Calculated properties

Calculations on hexagonal WSbI in P-6m2 with DFT (LDA) yield a V/N of 23.1 Å³/atom.
With r2SCAN+D3(BJ), we obtain for rhombohedral ordered GaTe0.5Se0.5 in R3m (biaxial ε_∥ = -2.4%, (0001) plane) an a of 3.827 Å, a lattice constant c of 25.10 Å, a mass per unit volume of 5.413 g/cm³, an average nearest-neighbor distance of 2.480 Å, a min. Se–1NN distance of 2.482 Å and a longest Se–neighbour distance in the first coordination sphere of 2.482 Å.
Calculations on InGaN2 in R-3m with DFT-r2SCAN yield a ΔE_f of 0.01 eV/atom.
Calculations on tetragonal Ti2SrPbO6 in P4mm with DFT-PBE yield a minimum optical phonon frequency ω_min at the Γ point (imaginary modes negative) of -48.84 cm-1.
Calculations on monoclinic Co5SbO12 in C2/m with PBE+D3(BJ) yield a V/N of 10.6 Å³/atom.
With DFT-PBEsol, we obtain for monoclinic AlSc2Y2N5 in Cm a hole conductivity effective mass (directional harmonic mean) of 0.549 m₀.
With DFT-PBEsol, we obtain for orthorhombic HAlO2 in Pnma (in the unit cell of HGaO2) an effective mass of electrons of 0.36 m₀.
With MACE-MPA-0 (machine-learned potential), we obtain for CaMgCuO3 in Imm2 a ΔE_f of -2.05 eV/atom.
Calculations on monoclinic CdZnMg4O6 in Pm ((001) biaxial strain, ε_∥ = +1%, ε_⊥ = 0) with mBJ (remark: doubtful) yield a hole conductivity effective mass (directional harmonic mean) of 1.820 m₀.
Calculations on monoclinic Lu2YLaO6 in Pm (+1% [100] uniaxial strain) with HSE06@PBE yield a calculated lowest direct band-gap energy E_dir of 5.360 eV.
With SevenNet-0 (machine-learned potential), we obtain for hexagonal Zn2PBr in P-6m2 a C44 of 24.74 GPa, a polycrystalline Poisson's ratio ν (Hill average) of 0.360, a longitudinal wave speed c_L in a polycrystal of 4.159 km/s, a transverse sound velocity v_t of the polycrystalline aggregate of 1.948 km/s and a θ_D^el of 230.5 K.
Calculations on tetragonal ordered CdSe0.5Te0.5 in P-4m2 with MS2 yield a V/N of 31.3 Å³/atom.
Calculations on KGeI3 in Pm-3m with DFT-r2SCAN yield a V/N of 41.3 Å³/atom.
With DFT-PBE, we obtain for monoclinic Al5GaPSb4As in Pm (biaxial ε_∥ = -0.75%, (100) plane) an a of 7.410 Å, a cell parameter along the b axis of 4.227 Å, a lattice constant c of 10.34 Å, a mass per unit volume of 4.088 g/cm³, an average nearest-neighbor distance of 2.536 Å and a min. Al–1NN distance of 2.420 Å.
Calculations on orthorhombic SnPb2S2Se in Imm2 with DFT-PBEsol yield an a of 4.170 Å, a cell parameter along the b axis of 5.921 Å, a lattice constant c of 12.54 Å, a mass per unit volume of 7.254 g/cm³, an average nearest-neighbor distance of 2.914 Å and a min. Pb–1NN distance of 2.915 Å.
Calculations on wurtzite gallium(III) nitride (biaxial ε_∥ = +0.75%, (0001) plane) with PET-OMat-S+D3(BJ) (machine-learned potential) yield a ΔE vs. the undeformed cell of 1.680 meV per atom and an average in-plane stress (σ_xx + σ_yy)/2 (tensile > 0) of 3.115 GPa.
Calculations on hexagonal Cu2Y3 in P6_3/m (biaxial ε_∥ = +2%, (11-20) plane) with PET-OMat-S (machine-learned potential) yield a ΔE vs. the undeformed cell of 3.741 meV per atom and an average in-plane stress (σ_xx + σ_yy)/2 (tensile > 0) of 1.226 GPa.
With MACE-MPA-0+D3(BJ) (machine-learned potential), we obtain for M'-YTaO4 in P2/c a total energy with respect to the C2/m structure of -102.2 meV per atom.
Calculations on orthorhombic hafnium orthosilicate in Cmmm (biaxial ε_∥ = -1.2%, (001) plane) with PET-MAD-S 1.6 (machine-learned potential) (remark: without LO-TO splitting) yield a highest phonon wavenumber at q = 0 (without LO–TO splitting) of 905 cm-1. In the lab, unstrained HfSiO4 (I41/amd) shows a highest zone-centre phonon of 1022 cm⁻¹ (powder, Raman spectroscopy).
Calculations on B-tantala in C2/c ((001) biaxial strain, ε_∥ = +2.4%, ε_⊥ = 0) with HSE06@PBE yield a calculated E_g of 4.79 eV. In experiments on unstrained Ta2O5 (Amm2), the band gap is 4.0 eV (powder, diffuse reflectance).
With SevenNet-0 (machine-learned potential), we obtain for RuCo2NiSi8 in C2/m (at 3 GPa) a V/N of 13.3 Å³/atom.
Calculations on a sheet of CdMnCl4 (+2% uniaxial strain in its plane, at right angles to a shortest lattice vector, other dimensions held) with PBE+U (remark: doubtful) yield a hole conductivity effective mass (directional harmonic mean) of 1.134 m₀.
Calculations on tetragonal potassium aluminum hydride in I-4m2 with DFT-PBE yield a mass per unit volume of 1.205 g/cm³, an average nearest-neighbor distance of 1.835 Å, an a of 6.896 Å, a lattice constant c of 4.063 Å and an average distance from the K site to its 8 nearest neighbors of 2.902 Å. In experiments on KAlH4 (Pnma), the density is 1.24 g/cm³.
With DFT-PBE, we obtain for hexagonal ZnZrP in P-62m (+2.4% strain along [0001], no Poisson relaxation) a DOS near E_F (about ±0.2 eV) of 0.570 states/eV per atom, a ΔE vs. the undeformed cell of 4.411 meV per atom and a uniaxial stress σ (positive in tension) of 3.908 GPa.
Calculations on monoclinic Ni2Fe3 in C2/m with MEAM (force field) yield a V/N of 11.6 Å³/atom.
Calculations on hexagonal La2O3 in P-3m1 (+0.5% biaxial strain in the (0001) plane) with SevenNet-0 (machine-learned potential) yield a ΔE vs. the undeformed cell of 0.510 meV per atom and an average in-plane stress (σ_xx + σ_yy)/2 (tensile > 0) of 0.977 GPa.
Calculations on hexagonal ordered MoSe0.5Te1.5 in P-6m2 (ordered P3m1 structure with 15% unlike-atom pairs) with rev-vdW-DF2 (remark: doubtful: the gap is so narrow that the bands may be inverted) yield an effective mass of electrons of 0.66 m₀.
Calculations on tetragonal NbSiAs in P4/nmm with BLYP yield a calculated E_g of 0.00 eV. Experiment gives NbSiAs (P4/nmm) a band gap of 0 eV (PbFCl type, a metal, no gap).
Calculations on SiO2 in P6222 (-2% biaxial strain in the (11-20) plane) with DFT-PBE (remark: doubtful) yield a hole conductivity effective mass (directional harmonic mean) of 2.510 m₀.
Calculations on Co3NiSi8 in R-3m (at 5 GPa) with PET-OMAD-S (machine-learned potential) yield a V/N of 12.3 Å³/atom.
With DFT-PBE, we obtain for FeNi in P4/mmm (on the lattice of FePd) a DOS near E_F (about ±0.2 eV) of 0.831 states/eV per atom, an average Fermi velocity of 3.852 10⁵ m/s, a spin polarization near E_F of -55.19 % and a maximum site-projected spin moment of 2.877 μ_B. Measurements on unstrained Fe0.5Ni0.5 (alloy, Fm-3m) find an ordered moment of 2.6 μB (for Fe, neutron diffraction and magnetometry).
Calculations on rutile vanadium dioxide (biaxial ε_∥ = -2%, (001) plane) with DFT-PBEsol yield a strain perpendicular to the (001) plane of 1.581 %.